First-principles data

Within LDA, Sc2InYN4 in Cmmm is found to have an atomic volume of 12 A^3/atom.
Within PET-OMat-S (machine-learned potential), TiNi2 in Fd-3m is found to have a lowest optical phonon frequency at Γ (imaginary shown as negative) of 37.68 cm^-1.
Within DD-r2SCANH, In3Ga2P4As in Imm2 ((001) biaxial strain, ε∥ = -1.5%, ε⊥ = 0) is found to have a calculated minimum vertical band gap of 1.614 eV.
Within MACE-MPA-0+D3(BJ) (machine-learned potential), In2Ga4Te3SSe2 in Cm is found to have a Voigt–Reuss–Hill shear modulus of 9.95 GPa, a VRH-averaged elastic modulus E of 25.72 GPa, a highest zone-center phonon frequency of the computed cell of 268.1 cm^-1, an E_mix (ref. InGa2Te2Se and InGa2S2Se, both Cm) of 19.73 meV per atom and a polycrystalline Poisson's ratio ν (Hill average) of 0.292.
Within HSE06, Mg2ZrO4 in Imma is found to have a calculated E_gap of 5.5 eV.
Ti2WIn in P4/mmm was studied in optB88-vdW (remark: without LO-TO splitting), where its top zone-centre optical mode equals 278 cm^-1.
Within HSE06, LaCo2Sb2 in Fmmm (remark: doubtful: it relaxed to a cell whose proportions differ from the given one's by over 8%) is found to have a calculated E_gap of 0.0 eV.
Within HSE06, SrPtGe3 in Fmm2 is found to have an average DOS within approximately ±0.4 eV of the Fermi level of 0.276 states/eV per atom.
InGa3As3Sb in P3m1 was studied in LDA, where its lowest optical phonon frequency at Γ (imaginary shown as negative) equals 38.37 cm^-1.
Within SOGGA, PbSnSSe in R3m (biaxially strained by +1.6% in the (0001) plane) is found to have an energy relative to the unstrained structure of 3.006 meV per atom and a direction-averaged in-plane stress σip (positive for tension) of 1.192 GPa.
Within Stillinger-Weber (force field), Cd2HgSe3 in Cc (biaxially strained by -1.5% in the (001) plane) is found to have an energy relative to the unstrained structure of 4.194 meV per atom and a direction-averaged in-plane stress σip (positive for tension) of -1.641 GPa.
HgSiF6 in R-3 (in the HgGeF6 lattice) was studied in PBE0, where its lowest optical phonon frequency at Γ (imaginary shown as negative) equals 68.71 cm^-1.
Zr3FeRh2 in P4/mmm was studied in PBEsol, where its C13 equals 164.4 GPa, its C33 equals 218.9 GPa, its C44 equals 42.84 GPa, its maximum atom-resolved spin moment equals 1.026 μB, its polycrystalline Poisson's ratio ν (Hill average) equals 0.404 and its vL (polycrystal) equals 4.919 km s⁻¹.
Mg4PtZnGe2 in P-6m2 was studied in PET-OMat-S (machine-learned potential), where its Voigt–Reuss–Hill shear modulus equals 26.40 GPa, its VRH-averaged elastic modulus E equals 70.10 GPa, its C11 equals 115.0 GPa, its C12 equals 79.94 GPa, its C13 equals 27.93 GPa and its C33 equals 116.9 GPa.
Within PBEsol, AgAuNi10 in C2/m is found to have a net spin moment of 0.5 μ_B/atom.
RbNa2P in Pmmn was studied in PBEsol+D3(BJ), where its atomic volume equals 27 A^3/atom.
FeAl in Imma (at 6 GPa) was studied in LDA (remark: doubtful: the cells may differ in a second way, such as a distortion that only some of them made, so their differences needn't come from the stated change), where its net spin moment equals 0.9 μ_B/atom.
TiNb2TaC3 in R3m was studied in PBEsol, where its formation energy per atom equals -0.7 eV per atom.
TiMoReS6 in Cm (at 3 GPa) was studied in HISS, where its average DOS within approximately ±0.2 eV of the Fermi level equals 0.103 states/eV per atom.
SrCaAuAs in F-43m was studied in BEEF-vdW, where its bulk modulus B equals 42 GPa.
CaCd2Al2Se6 in P1 was studied in PBEsol, where its ε(0) equals 10.
Cd5Hg3S8 in P3m1 was studied in PBEsol, where its atomic volume equals 25 A^3/atom.
Within optB86b-vdW, TaW2MoP4 in P3m1 is found to have an average DOS within approximately ±0.2 eV of the Fermi level of 0.444 states/eV per atom.
Within r2SCAN+rVV10, 2H-MoTe2 is found to have a lowest optical phonon frequency at Γ (imaginary shown as negative) of 23.73 cm^-1, a κl,avg (300 K) of 18.77 W/(m·K), a 300 K lattice thermal conductivity (LTC) transverse to the c axis of 26.90 W/(m·K) and a directionally averaged lattice thermal conductivity at 300 K without isotope scattering of 20.10 W/(m·K). In the lab, it shows a thermal conductivity of 19 W/(m K) (single crystal, in the basal plane, 300 K, beam-offset TDTR).